First-principles data

dysprosium oxide telluride (Dy2O2Te) (space group C2/c)
functional: HSE06
remark: 4f levels left out
calculated direct gap Eg^dir: 2.63 eV

AgAu3O6 (silver gold oxide) (space group Pc)
functional: HSE06
calculated direct gap Eg^dir: 1.92 eV
calculated band gap with SOC: 1.57 eV

CaSnP2Se6 (space group R3)
functional: HSE06
calculated direct gap Eg^dir: 2.39 eV

LiBC2 (space group Cmcm)
functional: HSE06
calculated direct gap Eg^dir: 0.50 eV

Tl4GeS4 (space group Cc)
functional: HSE06
calculated direct gap Eg^dir: 2.50 eV
calculated band gap with SOC: 2.13 eV
measured: Tl4GeS4 (phase not stated): band gap 2.1 eV

Sr2OF2 (space group P3m1)
functional: HSE06
calculated direct gap Eg^dir: 5.43 eV

LiGaGe (space group P63mc)
functional: HSE06
calculated direct gap Eg^dir: 0.10 eV

Cs2SrCdBr6 (cesium strontium cadmium bromide) (space group P-3m1)
functional: HSE06
calculated direct gap Eg^dir: 4.40 eV

LiBeN (space group P4/nmm)
functional: HSE06
calculated direct gap Eg^dir: 5.34 eV

Pm3AgSnS7 (promethium silver tin sulfide) (space group P63)
functional: HSE06
remark: 4f levels left out
calculated direct gap Eg^dir: 2.89 eV

NaZr2N3 (sodium zirconium nitride) (space group Cm)
functional: HSE06
calculated direct gap Eg^dir: 2.26 eV

trisodium arsenide (Na3As) (space group Fm-3m)
functional: HSE06
calculated direct gap Eg^dir: 0.93 eV

LiGa2SbO6 (space group R3)
functional: PBE
calculated direct gap Eg^dir: 2.34 eV

ordered W0.5Mo0.5Se2 (space group Pmm2)
functional: r2SCAN+D4
calculated direct gap Eg^dir: 1.54 eV
measured: W0.5Mo0.5Se2 (alloy, P63/mmc): smallest direct gap 1.56 eV (optical absorption at room temperature)

LiAuF2 (lithium gold fluoride) (space group R-3m)
functional: HSE06
calculated direct gap Eg^dir: 3.54 eV

Be10P2Se7 (space group P42/nmc)
functional: HSE06
calculated direct gap Eg^dir: 1.72 eV

Tl2Sb2S (space group P31m)
functional: HSE06
calculated direct gap Eg^dir: 0.45 eV
calculated band gap with SOC: 0.32 eV

ordered Hf0.5Zr0.5O2 (space group I41/a)
functional: HSE06
calculated direct gap Eg^dir: 6.03 eV

Ag2PdI4 (space group Cmce)
functional: HSE06
calculated direct gap Eg^dir: 1.31 eV

K2ZnTe2 (space group Ibam)
functional: HSE06
calculated direct gap Eg^dir: 3.09 eV
measured: band gap 3.0 eV (powder, optical)

orthorhombic calcium zirconium oxide (space group Pnma)
functional: PBEsol
calculated direct gap Eg^dir: 4.01 eV

Ge4HBr3·2H2O (space group P1)
functional: HSE06
calculated direct gap Eg^dir: 1.32 eV

LiBrO3 (space group P63)
functional: HSE06
calculated direct gap Eg^dir: 6.23 eV

cesium hexafluoroniobate(V) (CsNbF6) (space group R-3)
functional: HSE06
calculated direct gap Eg^dir: 7.69 eV

CsZnBr3 (cesium zinc bromide) (space group R3m)
functional: HSE06
calculated direct gap Eg^dir: 4.25 eV

AgInP2Se6 (space group R3)
functional: HSE06
calculated direct gap Eg^dir: 1.66 eV

ZnGa2SiN4 (space group I-42m)
functional: HSE06
calculated direct gap Eg^dir: 3.95 eV

KInTe2 (space group I-4m2)
functional: HSE06
calculated direct gap Eg^dir: 1.66 eV

LaAgGeS4 (space group Ama2)
functional: r2SCAN
calculated direct gap Eg^dir: 1.51 eV

BeAl2Se4 (space group Fd-3m)
functional: r2SCAN+rVV10
calculated direct gap Eg^dir: 1.89 eV

sodium hexafluoroantimonate(V) (NaSbF6) (space group P312)
functional: HSE06
calculated direct gap Eg^dir: 7.77 eV
calculated band gap with SOC: 7.70 eV

AgAuBr4 (space group Ibam)
functional: r2SCAN+rVV10
calculated direct gap Eg^dir: 0.24 eV